| Compound | Symmetry | System | Method | Remark | Result | experiment |
|---|---|---|---|---|---|---|
| Au5In | P-6m2 | - | r²SCAN+SOC | - | volume 18.2 Å³/atom | - |
| orthorhombic indium gallium nitride InGa3N4 | Pmm2 | - | mBJ | - | theoretical smallest direct gap 1.997 eV | In0.25Ga0.75N (alloy, wurtzite, P63mc): band gap 2.71 eV (film, spectroscopic ellipsometry) |
| tetragonal titanium tantalum germanide TiTaGe | I4/mmm | - | PBEsol | - | bulk modulus 158 GPa | - |
| Sr2Fe2OS2Cl2 | I4/mmm | - | HSE06 | - | net magnetic moment 0.89 μB/atom | - |
| Cs2SrZn2Se4 | C2/m | - | r2SCAN | - | mean electron effective mass 0.26 m_e | - |
| tetragonal Cd8SeTe7 | P-42m | - | Stillinger-Weber (force field) | - | lowest optical phonon at the zone centre (negative if imaginary) 50.24 cm⁻¹ | - |
| cubic CaAuCu4 intermetallic | F-43m | - | vdW-DF2 | doubtful: it includes the strain energy of another functional's geometry | formation energy -0.24 eV/atom | - |
| NaLi2SbBr6 | R-3 | on the lattice of NaLi2AsBr6 | PBEsol | - | static dielectric constant 10.0 | - |
| Cd5SeTe4 | I-4m2 | - | PET-OMat-S (machine-learned potential) | - | formation energy -0.49 eV/atom | - |
| orthorhombic Ti3Nb2Zn intermetallic | Cmmm | - | PBEsol | without LO-TO splitting | highest zone-center phonon frequency 244 cm-1 | - |
| spinel cadmium gallium oxide | Fd-3m | - | LDA | - | volume 11.2 Å³/atom | - |
| ZrFe2Ga | Fm-3m | - | PBEsol | - | bulk modulus 187 GPa | - |
| tetragonal InB3P4 | P-4m2 | - | HISS | - | theoretical smallest direct gap 0.997 eV | - |
| monoclinic Co2SbAsTe2 | P2_1 | - | PBEsol | - | lowest optical phonon at the zone centre (negative if imaginary) 93.25 cm⁻¹ | - |
| hexagonal Ga2TeSe | P-6m2 | - | HSE06+D3 | - | theoretical band gap 1.00 eV | GaTe0.5Se0.5 (alloy, monoclinic, C2/m): band gap 1.8 eV (nanostructure, photoluminescence) |
| monoclinic PtSnS3Se | Cm | uniaxial strain ε = +1% along [001] | r²SCAN+D3(BJ) | - | lowest optical phonon at the zone centre (negative if imaginary) 93.57 cm⁻¹ | - |
| monoclinic Al2Au2SSe3 | C2 | - | LDA | - | formation energy -0.49 eV/atom | - |
| tetragonal Be2SSe | P-4m2 | (100) biaxial strain, ε_∥ = +2%, ε_⊥ = 0 | LDA | - | theoretical band gap 2.33 eV | - |
| monoclinic BiSbV2O8 | P2 | +3% (100) biaxial strain | PET-OMat-S (machine-learned potential) | - | energy relative to the unstrained cell 3.119 meV/atom; mean in-plane stress, positive in tension 0.832 GPa | - |
| tetragonal AlBiO2S | P4mm | - | AFQMC | - | cohesive energy 4.785 eV/atom | - |
| orthorhombic La2IrNi2 intermetallic | Immm | - | r²SCAN+rVV10 | - | formation energy -0.46 eV/atom | - |
| Sn2Ge2SSe3 | R3m | -1.5% uniaxial strain along [11-20] | r2SCAN | - | volume 25.4 Å³/atom | - |
| OsGa3 | P42/mnm | - | PET-OMat-S (machine-learned potential) | - | volume 18.5 Å³/atom | - |
| tetragonal TiNi5Al4 intermetallic | P4/mmm | - | PBEsol | - | volume 12.0 Å³/atom | - |